Calculated properties

| Crystal | Symmetry | Case | experiment | Method | Remark | Result |
|---|---|---|---|---|---|---|
| PtS | P42/mmc | -0.5% uniaxial strain along [100] | PtS (tetragonal, B17, P42/mmc): band gap 0.64 eV (polycrystal, thermal gap, p-type) | r2SCAN | - | calculated direct gap Eg,dir 0.767 eV |
| Mg4IrCu3 | P4/mmm | - | - | r2SCAN | - | room-temperature resistivity 8.9 micro-ohm cm |
| ordered In0.25Al0.25Ga0.5As | Amm2 | - | - | HSE06 | - | calculated direct gap Eg,dir 1.144 eV |
| CaO6Ta2 | P4/mmm | in the unit cell of SrTa2O6 | unstrained CaO6Ta2 (phase not stated): band gap 4.0 eV | HSE06 | - | calculated band gap Eg 3.47 eV |
| ZrTeH2 | R3m | - | - | r2SCAN | - | average volume per atom 14.2 Å³ per atom |
| K2Pb2S3 | C2/m | - | - | BEEF-vdW | - | calculated band gap Eg 1.11 eV |
| CLiSc | F-43m | - | - | mTASK | - | reciprocal of the direction-averaged inverse hole effective mass 1.008 mₑ |
| AlAs2Ga2P | Imm2 | - | - | r2SCAN | - | longitudinal sound velocity vl (polycrystalline) 5.738 km s⁻¹; aggregate shear-wave velocity VS 3.349 km s⁻¹; elastic-constant Debye temperature TD 395.0 K |
| Sr2Ag2AsPO8 | Amm2 | +1% uniaxial strain along [010] | - | PET-MAD-S 1.6 (machine-learned potential) | - | average volume per atom 14.7 Å³ per atom |
| B19 PtV | - | - | - | RPA@r2SCAN | doubtful: it includes the strain energy of another functional's geometry | ΔEf -0.62 eV per atom |
| NbS2 | R-3m | at 0.5 GPa | NbS2 (3-layer polytype, R3m) at ambient pressure: highest zone-centre phonon 450 cm⁻¹ (Raman spectroscopy) | rVV10 | without LO-TO splitting | highest Γ-point phonon frequency 378 cm-1 |
| FrK2O4Ta | I-42m | - | - | PBEsol | - | elastic-constant Debye temperature TD 170.9 K |
| ordered Cs0.5K1.5AuSb | Pm | - | - | r2SCAN | - | calculated band gap Eg 1.12 eV |
| BeMg3Te4 | Cm | -1% [010] uniaxial strain | - | PBEsol | - | average volume per atom 30.1 Å³ per atom |
| Na2PRb | Pmmn | - | - | PBEsol+D3(BJ) | - | elastic-constant Debye temperature TD 210.6 K |
| PdRuSi2 | P4/mmm | - | - | PBEsol | - | lowest ω_opt(Γ) (< 0 if imaginary) 68.70 cm-1; phonon-limited basal-plane resistivity at room temperature 25.23 micro-ohm cm; phonon-induced electrical resistivity in the c direction at room temperature 28.23 micro-ohm cm; total EPC strength λ 0.802; average distance an electron travels between collisions at room temperature 4.991 nm |
| CrNa2S4Ti | P2/m | - | - | r2SCAN+SOC | doubtful | mean density of states in a window of roughly ±0.2 eV centred on EF 0.358 states/eV per atom |
| Cd5S3SeTe | R3m | - | - | HSE06 | - | calculated band gap Eg 0.69 eV |
| AuBa2 | R-3m | - | - | r2SCAN | - | phonon-limited basal-plane resistivity at room temperature 55.18 micro-ohm cm; phonon-induced electrical resistivity in the c direction at room temperature 41.94 micro-ohm cm; total EPC strength λ 0.376; average distance an electron travels between collisions at room temperature 5.337 nm |
| BiMgO3 | R-3 | biaxially strained by -2% in the (10-10) plane | - | r2SCAN+D4 | - | average volume per atom 13.0 Å³ per atom |
| Hf2N4VZr | Pmmm | in the unit cell of Hf2ZrTiN4 | - | r2SCAN | - | mean density of states in a window of roughly ±0.2 eV centred on EF 0.290 states/eV per atom; DOS spin polarization near EF 2.81 %; largest local spin magnetic moment μ_spin 2.086 Bohr magnetons |
| Cu2InPd | P4/mmm | - | - | SCAN | - | calculated band gap Eg 0.00 eV |
| CsAgF5 | C2/m | - | - | WC | doubtful: it includes the strain energy of another functional's geometry | ΔEf -1.52 eV per atom |
| BrCa4ClH6 | C2/m | - | - | LDA | doubtful | average electron effective mass 0.72 mₑ |